First-principles data

- KLiSnS2 in C2/m, monoclinic: DFT (PBEsol) (remark: without LO-TO splitting) top zone-centre optical mode 453 cm-1
- Sr3SSe2 in P-3m1: PET-MAD-S 1.6 (machine-learned potential) shear modulus (VRH average) 31.55 GPa, Hill Young's modulus E_H 77.40 GPa, C11 87.13 GPa, C12 24.10 GPa, C13 30.71 GPa, C33 79.69 GPa
- ordered Rb0.5Na0.5ZnSb in P-3m1, trigonal: r2SCAN meta-GGA mass per unit volume 4.541 g/cm^3, mean NN distance 2.929 angstrom, length of lattice vector a 4.513 angstrom, c 10.01 angstrom, avg. NN distance at the Sb site (3 neighbors) 2.612 angstrom
- K2SiP2 in Ibam, orthorhombic: r²SCAN+D3(BJ) static ε_r 8.7
- Cs5F4Cl in C2/m, monoclinic, +2.25% shear deformation between [100] and [010]: r2SCAN meta-GGA (remark: without LO-TO splitting) top zone-centre optical mode 201 cm-1
- Lu4CS3 in I4/mmm, tetragonal: PET-OMAD-S (machine-learned potential) lowest q = 0 optical phonon frequency ν_opt (minus sign if imaginary) 36.19 cm-1
- MgScGa6 in P4/mmm, tetragonal: r²SCAN+D3(BJ) V/N 16.9 Å^3/atom
- KPtO6I in P312, trigonal, +1.5% biaxial strain parallel to (11-20), zero out-of-plane strain: DFT (PBEsol) total energy per atom referenced to zero strain 2.759 meV atom⁻¹, mean biaxial stress (tension positive) 1.837 GPa
- Pb3Sn3S4Se2 in P3m1, trigonal, [0001] axis strained uniaxially by -1%: LAK (remark: doubtful: it relaxed to a cell whose proportions differ from the given one's by over 8%) total energy per atom referenced to zero strain 0.183 meV atom⁻¹, axial stress under uniaxial loading (tensile positive) -0.178 GPa
- ScZn2 in P-62m, hexagonal: DFT (PBEsol) E_f -0.37 eV/atom
- tetragonal rutile vanadium(IV) oxide, [110] axis strained uniaxially by +2%: HSE12s (remark: doubtful) theoretical VBM–CBM gap 0.97 eV; vs measured: unstrained VO2 (monoclinic M1, P21/c): band gap = 0.7 eV (approximate, insulating phase below 68 C)
- La2Si3 in Imm2, orthorhombic: r2SCAN meta-GGA (remark: doubtful) resistivity ρ at 300 K 96.4 micro-ohm cm
- lithium metastannate in Cmmm, orthorhombic, uniaxial [100] strain of +2.4%, laterally clamped: DFT (PBEsol) lowest q = 0 optical phonon frequency ν_opt (minus sign if imaginary) 218.1 cm-1
- Hf3C2N in P-3m1: HSE06 hybrid DFT DOS within ~0.2 eV of E_F 0.127 states/eV per atom, shear modulus (VRH average) 204.1 GPa, Hill Young's modulus E_H 484.6 GPa, C11 532.0 GPa, C12 124.7 GPa, C13 122.5 GPa
- Hf4CN3 in Pmmm, orthorhombic: r²SCAN-L theoretical VBM–CBM gap 0.00 eV
- RuRhGa2 in P4/mmm: PET-OMat-S (machine-learned potential) bulk elastic modulus 189 GPa
- NaLiHgSiSe4 in I-4, tetragonal: r2SCAN meta-GGA mass per unit volume 4.566 g/cm^3, mean NN distance 2.432 angstrom, length of lattice vector a 5.812 angstrom, c 12.37 angstrom, average distance from Li to its 4 nearest neighbors 2.567 angstrom, average distance from Na to its 4 nearest neighbors 2.777 angstrom
- MgCd2Bi2 in P-3m1, trigonal: DFT (PBEsol) theoretical VBM–CBM gap 0.00 eV
- MgP2 in I4122: PET-OMAD-S (machine-learned potential) V/N 21.2 Å^3/atom
- ordered BaScAgSe0.5S2.5 in Cm, monoclinic: r2SCAN meta-GGA (remark: without LO-TO splitting) top zone-centre optical mode 292 cm-1
- ordered ScPt2Zn0.5Cd0.5 in Cmmm, orthorhombic: r2SCAN meta-GGA average distance from Cd to its 12 nearest neighbors 2.867 angstrom
- Hf4Ir4BiSb3 in P-43m, cubic: HSE06 hybrid DFT theoretical VBM–CBM gap 1.27 eV
- SC16 gallium monoarsenide in Pa-3, cubic, [001] axis strained uniaxially by +3%: BEEF-vdW (remark: without LO-TO splitting) top zone-centre optical mode 233 cm-1; vs measured: unstrained GaAs (F-43m): highest zone-centre phonon = 268.2 cm⁻¹ (far-infrared ellipsometry)
- Li2CdSiSe4 in I-4, tetragonal, [100] axis strained uniaxially by -2.4%: vdW-DF-cx V/N 24.2 Å^3/atom